Simulation summary

| Compound | Space group | Case | Theory | Remark | Result | measured |
|---|---|---|---|---|---|---|
| CdMoO6Te | - | 2D slab, +3% in-plane uniaxial strain perpendicular to the shortest lattice vector | GGA-PBEsol | - | electron affinity 4.9 eV | - |
| ordered HgSe0.5Te0.5 | R3m, no. 160 | +2% (10-10) biaxial strain | Stillinger-Weber (force field) | - | energy relative to the unstrained cell 5.154 meV/atom; mean in-plane stress, positive in tension 1.324 GPa | - |
| AlN6Sc2Y3 | Cm, no. 8 | - | MACE-MPA-0 (machine-learned potential) | - | volume 13 Å³/atom | - |
| Al2TeSe | Fmmm | on the lattice of Ga2TeSe | GGA-PBE | - | density of states within about 0.2 eV of the Fermi level 0.089 states/eV per atom | - |
| C15 Al2Ca | - | - | GGA-PBEsol | - | lowest optical phonon at the zone centre (negative if imaginary) 183.5 cm⁻¹ | - |
| CdZn6O7 | Imm2 | - | GGA-PBEsol | - | hole mass (harmonic mean over directions) 0.230 m_e | - |
| HgPS2Se | - | 2D slab | GGA-PBEsol | - | calculated band gap 1.7 eV | - |
| CrLuO3 | R-3, no. 148 | cell parameters taken from LaCrO3 | GGA-PBE | - | mean distance to the nearest neighbour 2.068 Å; mean distance from the Lu site to its 3 nearest neighbours 2.181 Å | - |
| GaSe | - | 2D slab, under an in-plane biaxial strain of +1% | revPBE | - | electron affinity 3.6 eV | - |
| CsLiNb2O6 | R3, no. 146 | - | GGA-PBE | doubtful | mean electron effective mass 2.23 m_e | - |
| Co3NiSi8 | Pm-3m, no. 221 | uniaxial strain ∥ [001]: +2.4%, transverse dimensions constant | GFN1-xTB (tight binding) | - | energy relative to the unstrained cell 3.661 meV/atom; uniaxial stress, positive in tension 3.272 GPa | - |
| Ga4GeNi5 | Cmcm, no. 63 | - | GGA-PBE | - | net magnetic moment 0.0 μB/atom | - |
| ordered In0.75Ga0.25P | Cm, no. 8 | - | GGA-PBE | - | calculated band gap 0.5 eV | In0.75Ga0.25P (P63mc): band gap 1.6 eV (nanostructure, 10 K, photoluminescence assigned to band-to-band emission) |
| Al2NP | R3m, no. 160 | - | MACE-MPA-0 (machine-learned potential) | - | volume 15 Å³/atom | - |
| In3N4Y | Pm-3m, no. 221 | - | PET-OMAD-S (machine-learned potential) | - | formation energy -0.3 eV/atom | - |
| As4In6PSb | P3m1, no. 156 | uniaxial strain ∥ [0001]: +2.4% | PET-OMat-S (machine-learned potential) | - | volume 31 Å³/atom | - |
| Bi2GeTe4 | R-3m, no. 166 | 2 GPa | rVV10 | - | change in volume -4.697 % | - |
| MoNbSi6Ti | P2, no. 3 | -1.2% (001) biaxial strain | GGA-PBEsol | - | density of states within about 0.2 eV of the Fermi level 0.339 states/eV per atom; energy relative to the unstrained cell 6.244 meV/atom; mean in-plane stress, positive in tension -5.854 GPa | - |
| ordered Mg0.125Zn0.875O | Pm, no. 6 | - | r2SCAN meta-GGA | doubtful: it includes the strain energy of another functional's geometry | formation energy -1.8 eV/atom | - |
| GeN2OSi | Cm, no. 8 | uniaxial strain ∥ [010]: -3% | CHGNet 0.3.0+D3(BJ) (machine-learned potential) | - | energy relative to the unstrained cell 5.282 meV/atom; uniaxial stress, positive in tension -4.528 GPa | - |
| Cu2Mg5O7 | C2/m, no. 12 | - | optB86b-vdW | - | net magnetic moment 0.1 μB/atom | - |
| CrInNa2O4 | C2/m, no. 12 | - | GGA-PBE | - | hole mass (harmonic mean over directions) 3.384 m_e; largest spin moment on one atom 2.845 μB | - |
| 6H-CSi | - | P63mc before relaxation | SevenNet-l3i5 (machine-learned potential) | - | volume 10 Å³/atom | volume 10.36 Å³/atom (6-layer polytype, diffraction) |
| AuInSSe | I2_12_12_1, no. 24 | - | GGA-PBE | - | volume 27 Å³/atom | - |
| Ag2InSn | P3m1, no. 156 | -0.8% (0001) biaxial strain | GGA-PBEsol | - | mean in-plane stress, positive in tension -1.054 GPa | - |
| H3ILi4O3 | P2_1/m, no. 11 | - | LAK | - | mean electron effective mass 0.49 m_e | - |
| CrMo2N3 | Cmc2_1, no. 36 | -1.2% (001) biaxial strain | PET-OMat-S (machine-learned potential) | - | energy relative to the unstrained cell 3.242 meV/atom; mean in-plane stress, positive in tension -4.882 GPa | - |
| B1 AlN | - | - | r2SCAN meta-GGA | - | shear modulus (Hill average) 234.4 GPa; Young's modulus (Hill average) 547.1 GPa; Poisson's ratio (Hill average) 0.167; longitudinal speed of sound in a polycrystal 11.94 km/s; transverse speed of sound in a polycrystal 7.550 km/s | AlN (P63mc): shear modulus 130 GPa (polycrystal, ultrasonic), Poisson's ratio 0.24 (ceramic, substrate material), longitudinal speed of sound 10.92 km/s (single crystal, average of measured single-crystal elastic constants), transverse speed of sound 6.27 km/s (ceramic, density 3.23 g/cm3); AlN (phase not stated): Young's modulus 310 GPa (ceramic, liquid-phase sintered) |
| GeSi9 | R3m | - | PET-OMAD-S (machine-learned potential) | - | volume 20 Å³/atom | - |
| Cd3GeIn2O8 | Cm, no. 8 | - | PW91 | - | calculated smallest direct gap 0.442 eV | - |
| AlMo6Pt | P-4m2, no. 115 | - | vdW-DF-C09 | - | density of states within about 0.4 eV of the Fermi level 0.736 states/eV per atom | - |
| Au2Ge2Te5 | P-3m1, no. 164 | - | PET-OMat-S (machine-learned potential) | - | formation energy -0.1 eV/atom | - |